{"formula": "Ti4CN3", "sg": "Pm-3m", "xc": "DFT (r2SCAN)", "average volume per atom [Å³/atom]": 9.6}
{"formula": "InYZn", "sg": "Imm2", "xc": "DFT (r2SCAN)", "average volume per atom [Å³/atom]": 22.7}
{"formula": "O₆PoRb₆", "sg": "R3̄", "xc": "DFT (r2SCAN)", "average volume per atom [Å³/atom]": 21.4}
{"formula": "MgNa₂Si", "sg": "P6₃/mmc", "xc": "DFT (r2SCAN)", "average volume per atom [Å³/atom]": 23.5}
{"formula": "SrGe2", "sg": "P63mc", "xc": "DFT (r2SCAN)", "average volume per atom [Å³/atom]": 26.0, "measured": "SrGe2 (P-3m1): volume = 25.11 Å³/atom (diffraction)"}
{"formula": "Pd₂Pt₆V", "sg": "C2/m", "xc": "DFT (r2SCAN)", "average volume per atom [Å³/atom]": 15.0}
{"formula": "FeGaRhTi", "sg": "F4̄3m", "xc": "DFT (r2SCAN)", "average volume per atom [Å³/atom]": 13.1}
{"formula": "RbNa4Cu3F12", "sg": "Im-3", "xc": "DFT (r2SCAN)", "average volume per atom [Å³/atom]": 13.1}
{"formula": "AsNiSb", "sg": "P2/m", "xc": "DFT (r2SCAN)", "average volume per atom [Å³/atom]": 18.7}
{"formula": "Cu₄MgZn₈", "sg": "I4/mmm", "xc": "DFT (r2SCAN)", "average volume per atom [Å³/atom]": 13.8}
{"formula": "FeGaZr₄", "sg": "P4/mcc", "xc": "DFT (r2SCAN)", "average volume per atom [Å³/atom]": 19.8}
{"formula": "P4N4Cl8", "sg": "P42/n", "xc": "r2SCAN+rVV10", "average volume per atom [Å³/atom]": 20.9, "measured": "P4N4Cl8 (Pnma): volume = 22.48 Å³/atom (120 K, diffraction)"}